DFT results

At the MACE-MPA-0 (machine-learned potential) level, Ba2ZnGeO5 (Pmm2) (remark: without LO-TO splitting) shows a highest optical phonon frequency at Γ of 742 cm^-1.
According to PBE, ZrCoAs (F-43m) (remark: without LO-TO splitting) has a highest optical phonon frequency at Γ of 245 cm^-1.
At the PBE+SOC level, a two-dimensional (2D) nanosheet of SbNbC2 (in-plane uniaxial ε = +1.2%, ⊥ shortest lattice translation) shows an electron band mass of 0.27 m0.
According to PET-OMat-S (machine-learned potential), In3GaAsSb3 (Cm) has a volume of 33 Å³ per atom.
According to PBEsol, In3PAs2 (P3m1) has a ΔHf of -0.2 eV atom⁻¹.
According to PBE+D3(BJ), B4N3P (P-6m2) has a direction-averaged hole mass mh (harmonic mean) of 0.068 m0, a modulus of rigidity (Hill average) of 60.77 GPa, an E_Hill of 153.3 GPa, an elastic tensor component C11 of 618.4 GPa and an elastic tensor component C12 of 213.4 GPa.
At the PBE+D3(BJ) level, CuInO2 (P4mm) shows a volume of 12 Å³ per atom. In experiments on CuInO2 (R-3m), the volume is 13.60 Å³/atom (diffraction).
According to PBE+U, W3MoSe12 (P4) has a direction-averaged hole mass mh (harmonic mean) of 0.843 m0.
At the LDA level, Zr2RuNiSi2 (R-3m) shows a DOS near EF (about ±0.2 eV) of 0.387 states/eV per atom.
According to PBEsol, PdNiP (P-62m) has a volume of 12 Å³ per atom.
According to PBE, ReMoO6 (P4/mmm) (+1.6% isotropic strain within the (001) plane) has a volume of 14 Å³ per atom.
According to MS2, Si (Pm-3m) (remark: doubtful) has a mean carrier speed at the Fermi energy of 13.13 10⁵ m/s.
At the PBE level, KYCd2Cl8 (Cm) shows a direction-averaged hole mass mh (harmonic mean) of 3.791 m0.
According to PBEsol, Zn3SeTe2 (I-4m2) (ordered variant in Imm2) has a theoretical band gap of 1.1 eV.
According to SevenNet-l3i5 (machine-learned potential), KLaRu2O6 (P4/mmm) (remark: without LO-TO splitting) has a highest optical phonon frequency at Γ of 583 cm^-1.
According to PBE, TaWC2 (P3m1) (under uniaxial strain of -2.4% in the [1-100] direction) (remark: doubtful) has a strain energy Es of 2.806 meV per atom.